Calculated properties

Within PET-MAD-S 1.6+D3(BJ) (machine-learned potential), monoclinic C<sub>2</sub>Cl<sub>4</sub>S<sub>2</sub> in #14 (remark: without LO-TO splitting) is found to have a highest-frequency Γ mode without LO–TO splitting of 824 cm^-1.
monoclinic BGaP<sub>4</sub>Sb<sub>2</sub> in #6 was studied in PET-OMat-S (machine-learned potential) (remark: without LO-TO splitting), where its highest-frequency Γ mode without LO–TO splitting equals 700 cm^-1.
Within HSE06, rhombohedral F<sub>6</sub>MoV in #148 (uniaxial ε_[11-20] = +2.25%, ε<sub>⊥</sub> = 0) (remark: without LO-TO splitting) is found to have a highest-frequency Γ mode without LO–TO splitting of 628 cm^-1.
InBiTa2O8 in P-1 (-0.8% biaxial strain in the (001) plane) was studied in HSE06 (remark: without LO-TO splitting), where its highest-frequency Γ mode without LO–TO splitting equals 885 cm^-1.
Within PET-OMat-S (machine-learned potential), YIr in P63/mmc (remark: without LO-TO splitting) is found to have a highest-frequency Γ mode without LO–TO splitting of 189 cm^-1.
Within HSE06, tetragonal Ag<sub>2</sub>F<sub>4</sub>Zn in #82 (remark: without LO-TO splitting) is found to have a highest-frequency Γ mode without LO–TO splitting of 477 cm^-1.
tetragonal CoGeMg in #129 was studied in LDA (remark: without LO-TO splitting), where its highest-frequency Γ mode without LO–TO splitting equals 310 cm^-1.
Zr3Co4Zn in R-3m was studied in r2SCAN (remark: without LO-TO splitting), where its highest-frequency Γ mode without LO–TO splitting equals 231 cm^-1.
orthorhombic Cd<sub>2</sub>MgS<sub>3</sub> in #71 was studied in r2SCAN (remark: without LO-TO splitting), where its highest-frequency Γ mode without LO–TO splitting equals 262 cm^-1.
Within r²SCAN+D3(BJ), monoclinic Al<sub>2</sub>Te<sub>3</sub> in #9 (remark: without LO-TO splitting) is found to have a highest-frequency Γ mode without LO–TO splitting of 363 cm^-1.
Within PBEsol, hexagonal diamond Si (under biaxial strain of -1% in the (11-20) plane) (remark: without LO-TO splitting) is found to have a highest-frequency Γ mode without LO–TO splitting of 511 cm^-1. Experiment gives unstrained Si (4-layer polytype, P63/mmc) a highest zone-centre phonon of 516 cm⁻¹ (powder, Raman at room temperature).
Within r2SCAN, cubic HgMg<sub>2</sub>Sn in #225 (remark: without LO-TO splitting) is found to have a highest-frequency Γ mode without LO–TO splitting of 163 cm^-1.
Within r2SCAN, trigonal Ge<sub>2</sub>PtS<sub>2</sub>Te in #156 (remark: without LO-TO splitting) is found to have a highest-frequency Γ mode without LO–TO splitting of 228 cm^-1.
Within PBEsol, orthorhombic NbPd<sub>8</sub>V in #65 (remark: without LO-TO splitting) is found to have a highest-frequency Γ mode without LO–TO splitting of 254 cm^-1.
Within r2SCAN, rhombohedral BiLiO<sub>6</sub>Sc<sub>2</sub> in #146 (at 8 gigapascals) (remark: without LO-TO splitting) is found to have a highest-frequency Γ mode without LO–TO splitting of 668 cm^-1.
orthorhombic AlNbO<sub>4</sub> in #30 (uniaxial ε_[100] = +2.4%, ε<sub>⊥</sub> = 0) was studied in HSE06 (remark: without LO-TO splitting), where its highest-frequency Γ mode without LO–TO splitting equals 876 cm^-1.
Within r2SCAN, trigonal Cd<sub>3</sub>MgS<sub>3</sub>Se in #156 (under biaxial strain of -1.2% in the (0001) plane) (remark: without LO-TO splitting) is found to have a highest-frequency Γ mode without LO–TO splitting of 330 cm^-1.
Within PBEsol, tetragonal BiCuOTe in #129 (-1.5% [100] uniaxial strain) (remark: without LO-TO splitting) is found to have a highest-frequency Γ mode without LO–TO splitting of 387 cm^-1.
tetragonal Au<sub>2</sub>NiZn<sub>3</sub> in #123 was studied in r2SCAN (remark: without LO-TO splitting), where its highest-frequency Γ mode without LO–TO splitting equals 214 cm^-1.
Within HSE06+D3, trigonal AlBrHgS in #156 (remark: without LO-TO splitting) is found to have a highest-frequency Γ mode without LO–TO splitting of 517 cm^-1.
tetragonal AgInMg<sub>2</sub>Se<sub>4</sub> in #121 (at 1 gigapascals) was studied in r2SCAN (remark: without LO-TO splitting), where its highest-frequency Γ mode without LO–TO splitting equals 288 cm^-1.
Within MACE-MPA-0 (machine-learned potential), tetragonal Ag<sub>2</sub>CuSnTe<sub>4</sub> in #121 (remark: without LO-TO splitting) is found to have a highest-frequency Γ mode without LO–TO splitting of 157 cm^-1.
Hf3Ni in P4/mmm was studied in HSE06 (remark: without LO-TO splitting), where its highest-frequency Γ mode without LO–TO splitting equals 144 cm^-1.
Within r2SCAN, orthorhombic LuMgNO in #51 (remark: without LO-TO splitting) is found to have a highest-frequency Γ mode without LO–TO splitting of 550 cm^-1.
Within r2SCAN, monoclinic GaGe<sub>2</sub>S<sub>4</sub>ScSe in #8 (remark: without LO-TO splitting) is found to have a highest-frequency Γ mode without LO–TO splitting of 307 cm^-1.
Within r2SCAN, tetragonal P<sub>2</sub>PbSi in #122 (same cell size and shape as CdSiP<sub>2</sub>) (remark: without LO-TO splitting) is found to have a highest-frequency Γ mode without LO–TO splitting of 573 cm^-1.
Within r2SCAN, tetragonal Au<sub>3</sub>Bi<sub>2</sub>Ge in #139 (remark: without LO-TO splitting) is found to have a highest-frequency Γ mode without LO–TO splitting of 174 cm^-1.
Ru2InSn in P4/mmm was studied in PBEsol (remark: without LO-TO splitting), where its highest-frequency Γ mode without LO–TO splitting equals 230 cm^-1.
Within PBEsol, hexagonal Ga<sub>3</sub>Pt<sub>2</sub>Sr in #191 (remark: without LO-TO splitting) is found to have a highest-frequency Γ mode without LO–TO splitting of 238 cm^-1.
Within r2SCAN, hexagonal NTi<sub>2</sub>Zn in #194 (under biaxial strain of -1% in the (0001) plane) (remark: without LO-TO splitting) is found to have a highest-frequency Γ mode without LO–TO splitting of 626 cm^-1.
monoclinic CaO<sub>6</sub>SrTeZn in #8 was studied in r2SCAN (remark: without LO-TO splitting), where its highest-frequency Γ mode without LO–TO splitting equals 733 cm^-1.
monoclinic HgI<sub>2</sub>O<sub>2</sub>Pb<sub>2</sub> in #12 was studied in r²SCAN+rVV10 (remark: without LO-TO splitting), where its highest-frequency Γ mode without LO–TO splitting equals 505 cm^-1.